Computed values

Sn4Cu3Au (C2/m, no. 12), -2.25% biaxial strain in the (001) plane | DFT (PBE) | mean atomic volume 20 Å3/atom
Ge2SiC (P3m1, no. 156), at 1.5 GPa | rev-vdW-DF2 | mean atomic volume 16 Å3/atom
KEuPd5Cu5 (Cmm2) | PET-OMat-S (machine-learned potential) | mean atomic volume 17 Å3/atom
magnesium phosphide (Pn-3m, no. 224) | MACE-MPA-0 (machine-learned potential) | mean atomic volume 22 Å3/atom [experimental value: volume 20.75 Å³/atom (diffraction)]